Computed values

At the PET-MAD (a learned potential that was trained on r2SCAN), at its own relaxed structure and not DFT's level, pyrite-type RuS2 [No. 205] shows a V/N of 15.0 Å3/atom. Measurements on RuS2 (Pa-3) find a volume of 14.72 Å³/atom (diffraction).